Task: estimate the PBEsol result for C49 ZrSi2 (pressurized to 3 GPa) (remark: without LO-TO splitting).
Answer: highest-frequency Γ mode without LO–TO splitting 458 1/cm

Q: What does HISS give for V2MoCr (Fm-3m) (uniaxial [110] strain of +1.5%, laterally clamped) (remark: without LO-TO splitting)?
A: The highest-frequency Γ mode without LO–TO splitting is 332 1/cm.

Task: estimate the GFN1-xTB (tight binding) result for SnGe6C (P3m1) (under uniaxial strain of +2.25% in the [0001] direction) (remark: without LO-TO splitting).
Answer: highest-frequency Γ mode without LO–TO splitting 484 1/cm

Task: estimate the PET-MAD-S 1.6 (machine-learned potential) result for BaSrNF (R3m) (remark: without LO-TO splitting).
Answer: highest-frequency Γ mode without LO–TO splitting 437 1/cm

Task: estimate the GFN1-xTB (tight binding) result for In4P3Sb (P-43m) (remark: without LO-TO splitting).
Answer: highest-frequency Γ mode without LO–TO splitting 325 1/cm

Q: What does PBEsol give for Hf4AgZnN2 (P-6m2) (remark: without LO-TO splitting)?
A: The highest-frequency Γ mode without LO–TO splitting is 545 1/cm.

Task: estimate the r2SCAN result for InGaAl2N4 (I-42m) ((001) plane strained biaxially by -1.2%) (remark: without LO-TO splitting).
Answer: highest-frequency Γ mode without LO–TO splitting 692 1/cm

Task: estimate the PBEsol result for VAu (Pmma) (remark: without LO-TO splitting).
Answer: highest-frequency Γ mode without LO–TO splitting 245 1/cm

Q: What does MACE-MPA-0 (machine-learned potential) give for La2MnCoSi6 (Amm2) ((001) plane strained biaxially by -0.75%) (remark: without LO-TO splitting)?
A: The highest-frequency Γ mode without LO–TO splitting is 340 1/cm.

Task: estimate the PBEsol result for NaLi2As (Fm-3m) (remark: without LO-TO splitting).
Answer: highest-frequency Γ mode without LO–TO splitting 331 1/cm

Task: estimate the PET-OMat-S (machine-learned potential) result for NiSiGe (Pmn2_1) (remark: without LO-TO splitting).
Answer: highest-frequency Γ mode without LO–TO splitting 376 1/cm

Q: What does Stillinger-Weber (force field) give for Zn4SSe3 (P3m1) (pressurized to 6 GPa) (remark: without LO-TO splitting)?
A: The highest-frequency Γ mode without LO–TO splitting is 468 1/cm.

Q: What does PBEsol give for Pb3SnS4 (C2/m) ((001) plane strained biaxially by -1.5%) (remark: without LO-TO splitting)?
A: The highest-frequency Γ mode without LO–TO splitting is 237 1/cm.

Q: What does PET-OMat-S (machine-learned potential) give for AgNaCu2Se2 (P-3m1) (remark: without LO-TO splitting)?
A: The highest-frequency Γ mode without LO–TO splitting is 176 1/cm.

Task: estimate the PBEsol result for CuZnIn2 (P6_3/mmc) (remark: without LO-TO splitting).
Answer: highest-frequency Γ mode without LO–TO splitting 201 1/cm

Task: estimate the HSE03 result for half-Heusler CuMgBi (F-43m) (pressurized to 3 GPa) (remark: without LO-TO splitting).
Answer: highest-frequency Γ mode without LO–TO splitting 201 1/cm

Task: estimate the r2SCAN+D3(BJ) result for ZrNb2ReS8 (P3m1) (+1.6% biaxial strain in the (0001) plane) (remark: without LO-TO splitting).
Answer: highest-frequency Γ mode without LO–TO splitting 408 1/cm

Q: What does rVV10 give for Ta2NbSnS8 (Pmm2) (remark: without LO-TO splitting)?
A: The highest-frequency Γ mode without LO–TO splitting is 371 1/cm.

Task: estimate the r2SCAN result for Ra2SrCaBr8 (C2/m) (remark: without LO-TO splitting).
Answer: highest-frequency Γ mode without LO–TO splitting 154 1/cm

Q: What does PBEsol give for Hf2ZrRh (P4/mmm) (+1.6% uniaxial strain along [110]) (remark: without LO-TO splitting)?
A: The highest-frequency Γ mode without LO–TO splitting is 189 1/cm.

Q: What does WC give for AgAlSe2 (P4_2/m) (remark: without LO-TO splitting)?
A: The highest-frequency Γ mode without LO–TO splitting is 437 1/cm.

Q: What does vdW-DF give for NaAgF2 (P63/mmc) (remark: without LO-TO splitting)?
A: The highest-frequency Γ mode without LO–TO splitting is 367 1/cm.

Q: What does SevenNet-0 (machine-learned potential) give for La2GaNiB2N2 (P-4m2) (remark: without LO-TO splitting)?
A: The highest-frequency Γ mode without LO–TO splitting is 1028 1/cm.

Task: estimate the MACE-MPA-0 (machine-learned potential) result for V2Sn (I4/mmm) (remark: without LO-TO splitting).
Answer: highest-frequency Γ mode without LO–TO splitting 244 1/cm

Q: What does MACE-MPA-0 (machine-learned potential) give for CaB2TiO6 (R-3c) (remark: without LO-TO splitting)?
A: The highest-frequency Γ mode without LO–TO splitting is 1167 1/cm.

Task: estimate the r2SCAN result for FeAuF6 (R-3) (+1.6% biaxial strain in the (10-10) plane) (remark: without LO-TO splitting).
Answer: highest-frequency Γ mode without LO–TO splitting 509 1/cm

Q: What does r2SCAN give for Nb11Os (Immm) (remark: without LO-TO splitting)?
A: The highest-frequency Γ mode without LO–TO splitting is 238 1/cm.

Task: estimate the HSE06 result for wurtzite BP (P63mc) (+2.25% biaxial strain in the (11-20) plane, other dimensions held) (remark: without LO-TO splitting).
Answer: highest-frequency Γ mode without LO–TO splitting 817 1/cm
As measured, unstrained BP (zinc blende, F-43m) has a highest zone-centre phonon of 794 cm⁻¹ (300 K, Raman scattering).

Task: estimate the HSE06 result for Ba2LaRuO6 (R-3) (-1% uniaxial strain along [0001]) (remark: not the ground state; without LO-TO splitting).
Answer: highest-frequency Γ mode without LO–TO splitting 761 1/cm

Task: estimate the PBEsol result for BaHN (Pnma) (remark: without LO-TO splitting).
Answer: highest-frequency Γ mode without LO–TO splitting 3156 1/cm

Q: What does r2SCAN+D3(BJ) give for Zn6Te5S (Cm) ((001) plane strained biaxially by -1%) (remark: without LO-TO splitting)?
A: The highest-frequency Γ mode without LO–TO splitting is 290 1/cm.

Q: What does r2SCAN give for NbAl (Fd-3m) (remark: without LO-TO splitting)?
A: The highest-frequency Γ mode without LO–TO splitting is 312 1/cm.